DFT results

| crystal | space group | theory | remark | E_form [eV/atom] | experiment |
|---|---|---|---|---|---|
| CrFeN₂ | P3m1 | MS2 | doubtful: it includes the strain energy of another functional's geometry | -0.16 | - |
| Na2ZnHgH6 | Fm-3m | DFT (PBEsol) | - | 0.04 | - |
| V₂WC₃ | P6̄2c | DFT (PBEsol) | - | -0.15 | - |
| YScN₂ | P4/mmm | r2SCAN+rVV10 | doubtful: it includes the strain energy of another functional's geometry | -2.10 | - |
| zirconium titanate | P2₁ | DFT (r2SCAN) | - | -3.53 | ZrTiO4 (alloy, Pbcn): formation enthalpy = -2024 kJ/mol (298.15 K, oxide-melt solution calorimetry) |
| chalcopyrite CuBS₂ | - | PET-MAD-S 1.6 (machine-learned potential) | - | -0.48 | - |
| Ta₃NbAs₃P | C2 | PET-MAD-S 1.6 (machine-learned potential) | - | -0.75 | - |
| Bi₂Sb₂S₃Te₂Se | Cm | DFT-LDA | - | -0.23 | - |